DFT results

## Ca2NiGa3Al4 [P-4m2]
DFT-HSE06 results
electronic density of states near the Fermi level (within about 0.2 eV): 0.276 states/eV per atom

## Cd2Pb3S3Se2 [Imm2]
DFT-r2SCAN results
ΔE_f: -0.54 eV per atom

## 1T-PtS₂ [P-3m1], under +2.25% shear between [11-20] and [0001]
HSE06+D3 results
mean nearest-neighbor separation: 2.369 Å
shortest S nearest-neighbour distance: 2.369 Å
longest S–X distance (X = first-shell neighbor): 2.372 Å

## RhSn₂ [Cmce]
r2SCAN+SOC results
remark: doubtful: the average over energy may be far from the value at the Fermi level itself, and can even change the other way
electronic density of states near the Fermi level (within about 0.4 eV): 0.354 states/eV per atom

## Co6PtGe4 [P3m1]
DFT-PBEsol results
electronic density of states near the Fermi level (within about 0.4 eV): 1.068 states/eV per atom
spin polarization near E_F: -35.54 %
Voigt–Reuss–Hill shear modulus: 44.37 GPa
Hill-averaged Young's modulus: 123.3 GPa
elastic stiffness constant C11: 283.1 GPa
elastic stiffness constant C12: 183.4 GPa

## Cu₂InBSe₄ [C2]
DFT-r2SCAN results
mean atomic volume: 20.6 Å3/atom

## TbPdC2 [Amm2]
DFT-r2SCAN results
magnetic moment: 1.48 μB per atom

## Ba₂NiP₂ [I4/mmm]
optB88-vdW results
electronic density of states near the Fermi level (within about 0.2 eV): 0.772 states/eV per atom
spin polarization near E_F: -18.97 %
maximum spin magnetic moment on a single atom: 0.610 Bohr magnetons

## CuInSn₂O₆ [R3]
vdW-DF-cx results
remark: doubtful: the average over energy may be far from the value at the Fermi level itself, and can even change the other way
electronic density of states near the Fermi level (within about 0.2 eV): 0.729 states/eV per atom

## C16H10HgN4O2 [P-1]
r2SCAN+D3(BJ) results
mean atomic volume: 10.2 Å3/atom
measured: volume = 10.44 Å³/atom (85 K, diffraction)

## Sr₂CoTaO₆ [Fm-3m]
TASK results
onset energy of strong light absorption (abs. coeff. 10/μm): 3.184 eV
reflectance (589 nm): 18.18 %
real part of the complex refractive index at 589 nm: 2.482
k at 589 nm: 0.102
real part of the complex refractive index at 193 nm: 2.348
k at 193 nm: 1.440

## Zr₂Pd₂InBi [I-42d]
DD-r2SCANH results
computed smallest valence-to-conduction band gap at the same k-point: 0.636 eV

## Ba₄SnH₁₀ [I4/m]
DFT-HSE06 results
computed smallest valence-to-conduction band gap at the same k-point: 2.149 eV
directionally averaged hole effective mass (harmonic mean): 0.578 m₀

## NbTi₂Si₂C₅ [P3m1]
MACE-MPA-0 (machine-learned potential) results
lowest zone-center optical phonon frequency (negative if imaginary): 68.45 1/cm

## C₁₄Cl₈S₂ [P2₁/c]
PBEsol+D3 results
remark: doubtful: it includes the strain energy of another functional's geometry
ΔE_f: -0.02 eV per atom

## H₂Ca₂O₃ [P-3m1], uniaxially strained by -1.6% along [11-20]
r2SCAN+rVV10 results
median of the optical transition energies: 10.50 eV
E_strain: 1.333 meV per atom
axial stress under uniaxial loading (tensile positive): -1.986 GPa

## MnFe₅GeGa [Amm2], uniaxially strained by +1.5% along [010]
DFT-PBEsol results
computed VBM–CBM gap: 0.00 eV

## Cu₂MnHfS₄ [Fmm2]
PBEsol+DMFT results
max. long-lived d moment (PM state): 4.670 Bohr magnetons
maximum instantaneous local moment of a d shell: 4.707 Bohr magnetons

## Mg2Be2S3Te [Pmmm]
DFT-r2SCAN results
ΔE_f: -0.81 eV per atom

## Ti₂Fe₂Rh₂AlGa [P-4m2]
MACE-MPA-0 (machine-learned potential) results
mean atomic volume: 13.3 Å3/atom

## NiPtPdSi₃ [P4mm], at a pressure of 20 GPa
rSCAN results
electronic density of states near the Fermi level (within about 0.2 eV): 0.236 states/eV per atom

## tetragonal BaCu₂S₂, uniaxially strained by +1.5% along [110]
PET-MAD-S 1.6 (machine-learned potential) results
E_strain: 0.966 meV per atom
axial stress under uniaxial loading (tensile positive): 1.043 GPa

## MAX-phase Ta₂GaC
DFT-PBEsol results
mean atomic volume: 14.0 Å3/atom

## Sn₂Cd₄Se₃Te₃ [Cm]
optB88-vdW results
computed VBM–CBM gap: 0.69 eV

## Rb₂MnH₄ [I4/mmm], using the Rb₂MgH₄ cell parameters
DFT-PBEsol results
electronic density of states near the Fermi level (within about 0.2 eV): 0.336 states/eV per atom
spin polarization near E_F: -32.63 %
maximum spin magnetic moment on a single atom: 3.664 Bohr magnetons

## ZrTi₂MoZn₂ [Cmmm], uniaxially strained by -1.5% along [001]
DFT-HSE06 results
computed VBM–CBM gap: 0.00 eV

## C14 TiCr₂ [P6₃/mmc], -0.75% (10-10) biaxial strain
CHGNet 0.3.0 (machine-learned potential) results
mean atomic volume: 13.4 Å3/atom
measured: unstrained TiCr2 (P63/mmc): volume = 14.05 Å³/atom (diffraction)

## MnMoAs₂ [Pmn2₁], AFM ↑↓↑↓
DFT-r2SCAN results
remark: doubtful
energy relative to the ferromagnetically initialized state: 220.6 meV per Mn atom

## NbMo3Se6Te2 [P3m1]
r2SCAN+D3(BJ) results
ρ_calc: 6.983 g/cm³
mean nearest-neighbor separation: 2.579 Å
lattice parameter a: 3.396 Å
c: 26.41 Å
mean bond length between the Nb site and its 6 nearest neighbours: 2.666 Å

## Ag₄AlGa [Pmc2₁]
r2SCAN+SOC results
remark: doubtful: it includes the strain energy of another functional's geometry
ΔE_f: -0.01 eV per atom

## Ni₈Mg [I4/mmm]
SCAN+rVV10 results
electronic density of states near the Fermi level (within about 0.2 eV): 0.969 states/eV per atom
spin polarization near E_F: -66.57 %
maximum spin magnetic moment on a single atom: 0.645 Bohr magnetons

## C2N4O4S3 [C2/c]
HSE06+D3 results
mean atomic volume: 15.7 Å3/atom
measured: volume = 15.61 Å³/atom (293 K, diffraction)